RbCrSe2(11-20) surface [No. 160], d_slab = 7.6 Å; BLYP; maximum site-projected spin moment: 3.322 μB
Rb2NaMnO4(010) surface [No. 11], d_slab = 14.9 Å; r2SCAN+rVV10; maximum site-projected spin moment: 1.534 μB
alpha-NiMoO4; N12; maximum site-projected spin moment: 1.480 μB; vs expt.: ordered moment = 1.62 μB (for Ni, 1.5 K, neutron powder diffraction)
AgCu2BiF8 [No. 97]; PBEsol; maximum site-projected spin moment: 0.683 μB
FrMnBr3(10-10) surface [No. 194], d_slab = 6.6 Å; PBEsol (remark: not the ground state); maximum site-projected spin moment: 4.451 μB
jimboite (Mn3B2O6); r2SCAN+rVV10 (remark: not the ground state); maximum site-projected spin moment: 4.397 μB
AmOCl [P4/nmm], (100) surface, 3.9 Å film; HSE06 (remark: doubtful: the result may have an error that comes from the set-up or the analysis); maximum site-projected spin moment: 5.239 μB
TiSn2S2Se4 [No. 164], Cl_Se center (next to 3 Ti), 1/16 substitution; TASK; maximum site-projected spin moment: 0.377 μB
La2NiPtO6 [No. 12]; SOGGA (remark: not the ground state); maximum site-projected spin moment: 1.432 μB
CuCo2As2O8 [No. 2]; HISS; maximum site-projected spin moment: 2.695 μB
CuTaVO6 [No. 1]; MVS (remark: not the ground state); maximum site-projected spin moment: 0.650 μB
Fr3IrF6 [Fm-3m], neutral O interstitial, 30-atom cell; r2SCAN+D3(BJ) (remark: doubtful: differences from other cells or methods may come from unequal k-meshes, smearings or other settings); maximum site-projected spin moment: 1.010 μB